DFT results

compound  space group  system  functional  remark  result  measured
Ag6 In1 Li1 O4  R-3m, no. 166  -  PBE  -  harmonic mean of the directional hole effective masses 0.619 m₀; isotropic shear modulus μ (Hill approximation) 3.05 GPa; modulus of elasticity (Hill average) 8.99 GPa; C11 67.85 GPa; C12 64.10 GPa; C13 57.16 GPa  -
Cd3 Mg1 S2 Se2  Cm, no. 8  -  PBEsol  -  minimum interatomic distance 2.481 angstrom  -
wurtzite AlP  -  (11-20) surface plane, 9.7 Å film  HSE06@PBE  -  calculated bandgap 2.62 eV  bulk AlP (F-43m): band gap = 2.45 eV (300 K, indirect)
Janus PtSSe  P3m1  sheet, 1 layer  PBE+D3(BJ)  -  cleavage energy E_cl 0.64 J m-2  -
ordered Cd0.25Zn0.75O  R3m, no. 160  Li_Zn (site 2 of 3), 1 in 12  PBE  -  a-axis lattice constant 3.320 angstrom; length of lattice vector c 33.25 angstrom; average of the 4 shortest interatomic distances from the doping site 2.023 angstrom; volume change per atom -1.075 %  -
C1 Ge5  P-1, no. 2  V_Ge^0 (site 2 of 5), 24-atom cell, Ge-rich  PBE  -  defect formation energy 2.27 eV  -
ordered MoAs0.5P0.5  Pmn21, no. 31  (100) surface plane, 8.2 Å film  r2SCAN  -  density of states within about 0.2 eV of the Fermi energy 0.725 states/eV per atom  -
cubic CsPbBr3  Pm-3m  -  PBEsol  -  calculated bandgap 1.43 eV  -
rocksalt PbSe  Fm-3m, no. 225  (110) surface plane, 11.0 Å film  HSE06  -  ionization energy 4.74 eV  -
α-CdSO4  Pmn21  (100) surface, 13.1 Å film  HSE06@PBE  -  electron affinity χ 4.37 eV  -
S1 Ti1  P63/mmc, no. 194  (10-10) surface plane, 11.3 Å film  PBE  -  density of states within about 0.2 eV of the Fermi energy 0.877 states/eV per atom  -
Cd1 In1 O4 Sc1  R3m, no. 160  (11-20) surface plane, 8.7 Å film  LDA  doubtful: it includes the strain energy of another functional's geometry  surface energy per unit area 1.23 J m-2  -
PbZnS2  R3m  (11-20) surface, 5.8 Å film  PBEsol  -  ionization energy 5.42 eV  -
B1 Na1 Pt3  P6/mmm, no. 191  V_Na^0 (14-fold site), 30-atom cell, from the pure elements  PET-OMat-S (machine-learned potential)  -  defect formation energy 1.53 eV  -
C1 Si2 Sn1  I-42d, no. 122  -  LDA  -  isotropic shear modulus μ (Hill approximation) 81.12 GPa; modulus of elasticity (Hill average) 198.8 GPa; C11 210.4 GPa; C12 65.34 GPa; C13 89.26 GPa; C33 178.4 GPa  -
alpha-Ta2C  P-3m1  (10-10) surface, 5.4 Å film  PBE  -  density of states within about 0.2 eV of the Fermi energy 0.959 states/eV per atom  -
Hf2 S1 Se2 Te1  Pm, no. 6  2D sheet, 1 layer  r2SCAN+D3(BJ)  -  electron affinity χ 4.81 eV  -
ordered InP0.5Sb0.5  R-3m, no. 166  (11-20) surface plane, 5.9 Å film  PBEsol  doubtful  density of states within about 0.2 eV of the Fermi energy 0.658 states/eV per atom  -
Ca1 Mg2 Sb2  P-3m1, no. 164  (0001) surface plane, 7.6 Å film  RPBE  -  electron affinity χ 2.48 eV  -
Hf2 Mo1 Pb2 Zr1  Immm, no. 71  -  PET-MAD-S 1.6 (machine-learned potential)  doubtful: it relaxed to a cell whose proportions differ from the given one's by over 8%  wavenumber of the lowest-lying optical phonon at the Brillouin zone centre (negative if imaginary) 43.58 1/cm  -
ordered Mg0.5Cd0.5F2  Cmmm, no. 65  (100) surface plane, 13.9 Å film  LDA  doubtful: it includes the strain energy of another functional's geometry  surface energy per unit area 0.86 J m-2  -
CuPt-ordered InGaSb2  R3m  (11-20) surface, 4.5 Å film  LDA  -  electron affinity χ 3.99 eV  -
Mo1 S1 Se1  P-3m1, no. 164  2D sheet, 1 layer  PBE+D3(BJ)  doubtful  ionization energy 6.01 eV  -
Sb2Se2Te  R3m  sheet, 3 layers  HSE06@PBE  doubtful  ionization energy 4.37 eV  -
beta-Ag2Te  P21/c, no. 14  (001) surface plane, 7.7 Å film  RPBE  doubtful: it includes the strain energy of another functional's geometry  surface energy per unit area 0.12 J m-2  -
ordered MnP0.5As0.5  Pmc21, no. 26  -  PBEsol  -  magnetic moment per atom 0.75 μ_B/atom  -
ZrTi2N3  Immm  -  PBE  -  compression modulus 258 GPa  -
arsenolamprite (As)  -  2D sheet, 3 layers  PBE+D3(BJ)  -  mean nearest-neighbour distance 2.483 angstrom; distance between the outermost atomic planes 13.25 angstrom; mean layer spacing 5.409 angstrom  -
CuGaSeTe  Cc  -  PBEsol  -  V/N 24.2 Å³ per atom  -
Au3 Ir2 Pt1  P4mm, no. 99  -  PET-MAD-S 1.6 (machine-learned potential)  -  isotropic shear modulus μ (Hill approximation) 47.56 GPa; modulus of elasticity (Hill average) 130.9 GPa; C11 292.6 GPa; C12 127.0 GPa; C13 136.5 GPa; C33 211.4 GPa  -
In2GaAl2As5  Cm  -  PET-MAD-S 1.6 (machine-learned potential)  -  compression modulus 62 GPa  -
ordered Mo0.25W0.75S2  R3m, no. 160  2D sheet, 1 layer  PBE+D3(BJ)  -  calculated bandgap 1.83 eV  Mo0.25W0.75S2 (R3m): optical gap = 1.9 eV (nanostructure, 1 layer, 295 K, reflectance contrast)